DFT-PBEsol gives orthorhombic AgCuS in #63 a unit-cell parameter a of 3.916 Å, a b-axis length of 6.752 Å, a c-axis lattice parameter of 8.055 Å, a density ρ of 6.345 g/cc, an avg. NN distance r_NN of 2.304 Å and a minimum nearest-neighbour distance of 2.250 Å. In the lab, it shows a = 4.06, b = 6.66, c = 7.99 Å (diffraction, on the paper's own axes) and a density of 6.194 g/cm³ (stromeyerite, X-ray density).

DFT-PBEsol predicts that CrSi2 in P6422 has a unit-cell parameter a of 4.367 Å and a c-axis lattice parameter of 6.315 Å. Measurements on it find a = 4.42, c = 6.35 Å (C40).

DFT (LDA) gives O substituting for N (next to 6 Mo) in WMo3N4 in P-3m1 (6.25% O) a unit-cell parameter a of 2.821 Å, a c-axis lattice parameter of 11.34 Å, a mean distance between the dopant and its 6 nearest neighbours of 2.199 Å and a relative variation of the volume per atom of 0.291 %.

DFT (r2SCAN) gives clinobisvanite (BiVO4) a unit-cell parameter a of 7.254 Å, a b-axis length of 11.62 Å and a c-axis lattice parameter of 5.130 Å. When it is measured, a = 5.19, b = 11.7, c = 5.09 Å (monoclinic clinobisvanite, X-ray diffraction, on the paper's own axes).

DFT (r2SCAN) gives a Cl_C center (next to 5 Ta) in hexagonal ordered Ta0.75Nb0.25C in #187 (1 in 16) a unit-cell parameter a of 3.748 Å, a c-axis lattice parameter of 8.935 Å, a mean distance between the dopant and its 5 nearest neighbours of 2.575 Å and a relative variation of the volume per atom of 3.655 %.

DFT-PBE predicts that a Ga_Ge center in ilmenite-type ZnGeO3 (1 in 8) has a unit-cell parameter a of 5.059 Å, a c-axis lattice parameter of 14.03 Å, a mean distance between the dopant and its 6 nearest neighbours of 2.013 Å and a relative variation of the volume per atom of 0.196 %.

DFT-PBE predicts that a Ge_Ti center in rutile (TiO2) (1 in 8) has a unit-cell parameter a of 4.627 Å, a c-axis lattice parameter of 2.961 Å, a mean distance between the dopant and its 6 nearest neighbours of 1.934 Å and a relative variation of the volume per atom of -0.933 %.

DFT (r2SCAN) gives a Nb_Cr center in hexagonal TiCrP in #189 (1 in 9) a unit-cell parameter a of 6.440 Å, a c-axis lattice parameter of 3.256 Å, a mean distance between the dopant and its 12 nearest neighbours of 2.698 Å and a relative variation of the volume per atom of 2.473 %.